[r²SCAN+rVV10] CH3I in Pnma, no. 62: total magnetic moment per atom = 0.00 μB per atom
[rev-vdW-DF2] SmSI in R-3m: cell volume per atom = 32.5 Å³/atom [measured: volume = 32.46 Å³/atom (diffraction)]
[r²SCAN] protactinium iron phosphide PaFe4P12 in Im-3, no. 204: total magnetic moment per atom = 0.06 μB per atom
[r²SCAN] CaZnAl in P63/mmc: bulk modulus = 47 GPa
[r²SCAN] zirconium technetium antimonide Zr6TcSb2 in P-62m, no. 189: volumetric mass density = 7.51 g/cc, energy relative to the most stable decomposition products = 10 meV atom⁻¹, E_coh per atom = 5.64 eV per atom, total density of states (TDOS) at E_F = 0.87 per eV per atom
[HSE] cesium zinc indium fluoride CsZn2InF6 in Fm-3m, no. 225: total magnetic moment per atom = 0.00 μB per atom
[HSEsol] indium telluride In2Te3 in Cc, no. 9: computed direct band gap = 1.30 eV, volumetric mass density = 5.77 g/cc, energy relative to the most stable decomposition products = -6 meV atom⁻¹ [measured: In2Te3 (F-43m): smallest direct gap = 1.14 eV (298 K), density = 5.8 g/cm³]
[r²SCAN+rVV10] RhTeCl in R3m, no. 160: total magnetic moment per atom = 0.00 μB per atom